formula	symmetry	system	method	remark	theoretical minimum direct band gap [eV]	expt.
zinc-blende SnC	F-43m, cubic	(110) facet, 8.9 Å film with H-terminated surfaces	PBEsol	-	1.808	-
TlSe	I4/mcm	(101) surface, 10.3 Å film	SCAN	doubtful: the cells may differ in a second way, such as a distortion that only some of them made, so their differences needn't come from the stated change	0.923	bulk TlSe (I4/mcm): smallest direct gap = 1.05 eV (along c, polarised optical measurement)
marcasite-type RuP2	Pnnm	-	PBE	-	0.989	-
HfSiO4	I41/amd	(110) surface, 4.7 Å film	PBE0@PBE	-	6.453	-
monoclinic Cs6InAs3	P2_1/m, monoclinic	(010) facet, 12.9 Å slab	HSE06@PBE	-	0.752	-
layered α-LiAlO2	-	(11-20) facet, 14.0 Å slab	HSE06@PBE	-	5.250	-
monoclinic PtPdSe4	P2_1/c, monoclinic	(010) facet, 5.9 Å slab	HSE06@PBE	-	1.707	-
TiGe2O6	C2	(001) surface, 5.8 Å film	PBEsol	-	2.380	-